Simulation summary

ordered In0.8Al0.2As0.6P0.2Sb0.2 in P1; GGA-PBEsol; avg. distance from As to its 4 NNs 2.599 angstrom
2H-WS2 in P63/mmc, sheet, 5 layers; rev-vdW-DF2; conduction band minimum below the vacuum level 4.29 eV [observed: WS2 (R3m): electron affinity = 3.62 eV (film, 1 layer, inverse photoemission with UPS)]
alpha-tungsten, (111)-oriented surface, thickness t = 22.8 Å; GGA-PBEsol; near-Fermi-level density of states (DOS, window half-width ≈ 0.2 eV) 0.444 states/eV per atom
ordered PtSTe0.25Se0.75, two-dimensional crystal; HSE06@PBE (remark: doubtful); conduction band minimum below the vacuum level 4.73 eV
rock-salt lead selenide in Fm-3m, neutral Pb self-interstitial, 32 atoms/cell; WC (remark: doubtful); total spin moment m_s of the cell 0.134 μB; maximum spin magnetic moment on a single atom 0.017 μB
AlIn2P2As in Cm, (010)-oriented surface, thickness t = 8.2 Å; PBE0@PBE; calculated electronic band gap 2.70 eV
GaAlSb2 in R3m, Ge substituting for Ga, 1 in 7; r2SCAN meta-GGA (remark: doubtful: it includes the strain energy of another functional's geometry); substitution energy E_sub 1.32 eV
ordered W0.5Mo0.5GeSi in P4mm; GGA-PBE; near-Fermi-level density of states (DOS, window half-width ≈ 0.4 eV) 0.204 states/eV per atom
Hf3SnSe2S6 in C2/m, sheet, 1 layer; r²SCAN+rVV10; valence band maximum below the vacuum level 6.58 eV
calcium fluoride (CaF2) in Fm-3m, (111)-oriented surface, thickness t = 9.6 Å; GGA-PBE; valence band maximum below the vacuum level 8.04 eV [observed: CaF2 (Fm-3m): ionisation energy = 11.96 eV (printed as work function, counted from valence band top)]
ordered TiS0.25Se1.75 in Pm; PBE+D3(BJ); length of lattice vector a 5.946 angstrom; b-axis lattice constant 3.435 angstrom; lattice parameter c 12.21 angstrom
LiH2OCl in Cmcm; r2SCAN meta-GGA; calculated electronic band gap 6.37 eV
CuNiCo in P3m1, (11-20)-oriented surface, thickness t = 6.2 Å; GGA-PBEsol; E_vac − E_F 4.55 eV
CoMnTi2 in P4/mmm, (110)-oriented surface, thickness t = 4.2 Å; GGA-PBEsol (remark: doubtful); near-Fermi-level density of states (DOS, window half-width ≈ 0.2 eV) 1.474 states/eV per atom
Re2PbO6 in R-3m, Al dopant on a Re site, sublattice concentration 1/6; GGA-PBE; near-Fermi-level density of states (DOS, window half-width ≈ 0.4 eV) 0.312 states/eV per atom
WHfCN in P3m1, (11-20)-oriented surface, thickness t = 5.9 Å; GGA-PBEsol; specific surface energy 3.04 J/m²